Computed values

Q: What does HSE06, on the structure from r2SCAN give for NaBi(CO3)2 (R-3)?
A: The ion-clamped dielectric constant from the HSE06 hybrid functional is 3.20.

Task: estimate the HSE06, on the structure from r2SCAN+rVV10 result for NaAlSiO4 (Pca21, #29).
Answer: ion-clamped dielectric constant from the HSE06 hybrid functional 2.29

Task: estimate the HSE06, on the structure from r2SCAN result for LuZrF7 (P21, #4).
Answer: ion-clamped dielectric constant from the HSE06 hybrid functional 2.18

Q: What does HSE06, on the structure from r2SCAN give for BaAlF5 (P212121, #19)?
A: The ion-clamped dielectric constant from the HSE06 hybrid functional is 2.16.

Q: What does HSE06, on the structure from r2SCAN give for Zn(H2PO2)2 (Pmma)?
A: The ion-clamped dielectric constant from the HSE06 hybrid functional is 2.53.

Q: What does HSE06, on the structure from r2SCAN+rVV10 give for SrSi2B2O8 (Pnma)?
A: The ion-clamped dielectric constant from the HSE06 hybrid functional is 2.63.

Task: estimate the HSE06, on the structure from r2SCAN result for two-layer pseudowollastonite (CaSiO3).
Answer: ion-clamped dielectric constant from the HSE06 hybrid functional 2.63

Q: What does HSE06, on the structure from r2SCAN give for K2Hf(BO3)2 (P-3m1, #164)?
A: The ion-clamped dielectric constant from the HSE06 hybrid functional is 2.69.

Task: estimate the HSE06, on the structure from r2SCAN result for HfO(ClO2)2 (C2221, #20).
Answer: ion-clamped dielectric constant from the HSE06 hybrid functional 2.85

Task: estimate the HSE06, on the structure from r2SCAN result for LiC2O2 (I-4, #82).
Answer: ion-clamped dielectric constant from the HSE06 hybrid functional 3.05

Task: estimate the HSE06, on the structure from r2SCAN result for CaC4O4 (C2/m).
Answer: ion-clamped dielectric constant from the HSE06 hybrid functional 2.87

Q: What does HSE06, on the structure from r2SCAN give for scheelite-type BaWO4?
A: The ion-clamped dielectric constant from the HSE06 hybrid functional is 3.16.

Task: estimate the HSE06, on the structure from r2SCAN result for BiTaOF6 (P21, #4).
Answer: ion-clamped dielectric constant from the HSE06 hybrid functional 2.62

Q: What does HSE06, on the structure from r2SCAN+rVV10 give for KGaSe2 (I4/mcm, #140)?
A: The ion-clamped dielectric constant from the HSE06 hybrid functional is 5.10.

Q: What does HSE06, on the structure from r2SCAN give for Ni(CN)2 (Fmm2, #42)?
A: The ion-clamped dielectric constant from the HSE06 hybrid functional is 2.97.

Task: estimate the HSE06, on the structure from r2SCAN result for NaCd(SCN)3 (P63/m).
Answer: ion-clamped dielectric constant from the HSE06 hybrid functional 2.30

Q: What does HSE06, on the structure from r2SCAN give for Rb2WMo2O10 (P212121)?
A: The ion-clamped dielectric constant from the HSE06 hybrid functional is 3.21.

Q: What does HSE06, on the structure from r2SCAN give for Mg(SCN)2 (C2/m, #12)?
A: The ion-clamped dielectric constant from the HSE06 hybrid functional is 3.01.

Task: estimate the HSE06, on the structure from r2SCAN result for LiScTe2 (I41/amd, #141).
Answer: ion-clamped dielectric constant from the HSE06 hybrid functional 9.08

Task: estimate the HSE06, on the structure from r2SCAN result for TeO2 (Fdd2, #43).
Answer: ion-clamped dielectric constant from the HSE06 hybrid functional 4.21
Experiment gives TeO2 (alpha, tetragonal paratellurite, P41212) an electronic permittivity of 5.38 (single crystal, along c, 300 K, FT-IR reflectance).

Q: What does HSE06, on the structure from r2SCAN give for HT-CuCN?
A: The ion-clamped dielectric constant from the HSE06 hybrid functional is 3.28.

Q: What does HSE06, on the structure from r2SCAN give for Li2HfF6 (P-31m, #162)?
A: The ion-clamped dielectric constant from the HSE06 hybrid functional is 2.16.

Q: What does HSE06, on the structure from r2SCAN give for ScBeAsSe (P3m1)?
A: The ion-clamped dielectric constant from the HSE06 hybrid functional is 10.07.

Q: What does HSE06, on the structure from r2SCAN+rVV10 give for Cs2CaCl4 (I4/mmm)?
A: The ion-clamped dielectric constant from the HSE06 hybrid functional is 2.47.

Task: estimate the HSE06, on the structure from r2SCAN result for PbCdF6 (R-3, #148).
Answer: ion-clamped dielectric constant from the HSE06 hybrid functional 2.38

Task: estimate the HSE06, on the structure from PBEsol result for PON (Ima2).
Answer: ion-clamped dielectric constant from the HSE06 hybrid functional 2.88